Q: What does r2SCAN+U give for NiNb2O6 (nickel niobate) (P42/mnm)?
A: The K0 is 197 GPa.

Q: What does r2SCAN meta-GGA give for alpha-cobalt (P63/mmc)?
A: The K0 is 231 GPa.
When Co (P63/mmc) is measured, the bulk modulus is 181.5 GPa.

Q: What does r2SCAN+U give for BaNiF6 (R-3m)?
A: The K0 is 59 GPa.

Q: What does r2SCAN meta-GGA give for double perovskite Ca2TiSiO6?
A: The K0 is 218 GPa.
Experimentally, Ca2TiSiO6 (Fm-3m) has a bulk modulus of 185 GPa (in situ X-ray diffraction equation of state).